First-principles data

1. CdIn2GeP4 [I-42m]: MACE-MPA-0 (machine-learned potential) enthalpy of formation -0.16 eV per atom
2. AgAuSnO2 [C2/c]: WC (remark: doubtful: it includes the strain energy of another functional's geometry) enthalpy of formation -0.58 eV per atom
3. Li2ZnSnS4 [P-42c]: DFT-PBEsol enthalpy of formation -0.90 eV per atom
4. Hf2CrRh [P4/mmm]: DFT (LDA) (remark: doubtful: it includes the strain energy of another functional's geometry) enthalpy of formation -0.43 eV per atom
5. Mn4NiGa5 [P4/mmm]: PET-OMat-S (machine-learned potential) enthalpy of formation -0.19 eV per atom
6. Pt5NiP [P4/mmm]: vdW-DF (remark: doubtful: it includes the strain energy of another functional's geometry) enthalpy of formation -0.07 eV per atom
7. BAl3N2P2 [P3m1]: DFT-PBEsol enthalpy of formation -0.32 eV per atom
8. LaNbP2 [R-3m]: PET-MAD-S 1.6 (machine-learned potential) enthalpy of formation -1.23 eV per atom
9. ZrPt2In [P4_2/mmc]: SevenNet-0 (machine-learned potential) (remark: doubtful: it relaxed to a cell whose proportions differ from the given one's by over 8%) enthalpy of formation -0.77 eV per atom
10. MnFe7 [Fm-3m]: r2SCAN+rVV10 enthalpy of formation 0.12 eV per atom
11. Mg4Nb2O9 [P-3c1]: DFT-r2SCAN enthalpy of formation -3.06 eV per atom; vs observed: formation enthalpy -4424 kJ/mol (powder, DSC heat of reaction of MgO with Nb2O5)
12. NiSbSn [R-3m]: DFT-r2SCAN (remark: doubtful: it includes the strain energy of another functional's geometry) enthalpy of formation -0.05 eV per atom
13. Cu4Ag3In3Sn2 [R3m]: DFT-PBEsol enthalpy of formation 0.07 eV per atom
14. Ca2MgS3 [P-3m1]: WC enthalpy of formation -2.13 eV per atom
15. PbCd4Te5 [Imm2]: DFT-PBEsol enthalpy of formation -0.30 eV per atom
16. PbGeP2 [I-42d]: MS1 enthalpy of formation 0.15 eV per atom
17. Ca3CdO4 [Pmmm]: BLYP (remark: doubtful: it includes the strain energy of another functional's geometry) enthalpy of formation -2.67 eV per atom
18. KCdCO3F [P-6m2]: PBEsol+D3(BJ) enthalpy of formation -1.86 eV per atom
19. Co5NiSn6 [Cmmm]: DFT-r2SCAN enthalpy of formation 0.25 eV per atom
20. In2B2PAs3 [Cm]: DFT-PBEsol enthalpy of formation 0.18 eV per atom
21. AgAlTe2 [I-42d]: optPBE-vdW enthalpy of formation -0.37 eV per atom
22. CrPt9Cu2 [P4/mmm]: DFT (LDA) (remark: doubtful: it includes the strain energy of another functional's geometry) enthalpy of formation -0.13 eV per atom
23. VCo7 [P-6m2]: SevenNet-l3i5 (machine-learned potential) enthalpy of formation -0.09 eV per atom
24. ZnCu2Ag [P4/mmm]: DFT-PBEsol enthalpy of formation -0.01 eV per atom
25. URh2Ge2 [I4/mmm]: DFT-r2SCAN enthalpy of formation -0.71 eV per atom
26. NbWMoTe6 [P3m1]: rVV10 enthalpy of formation -0.17 eV per atom
27. Li2HgSnSSe3 [Cm]: DFT-PBEsol enthalpy of formation -0.69 eV per atom
28. ordered Sn0.5Ge0.5S0.5Se1.5 [P2_1/m]: PET-OMAD-S+D3(BJ) (machine-learned potential) (remark: doubtful: it relaxed to a cell whose proportions differ from the given one's by over 8%) enthalpy of formation -0.32 eV per atom
29. Zn5HgS4Se2 [P3m1]: DFT-HSE06 enthalpy of formation -0.78 eV per atom
30. C5H6N2O5 [P-1]: r2SCAN+D3(BJ) (remark: doubtful: the cell isn't fully relaxed) enthalpy of formation -0.73 eV per atom
31. NaHg2LaP2 [P-3m1]: DFT (LDA) (remark: doubtful: it includes the strain energy of another functional's geometry) enthalpy of formation -0.44 eV per atom
32. θ-Al2Cu [I4/mcm]: OFR2 enthalpy of formation -0.16 eV per atom; vs observed: formation enthalpy -9.75 kcal/mol (298 K)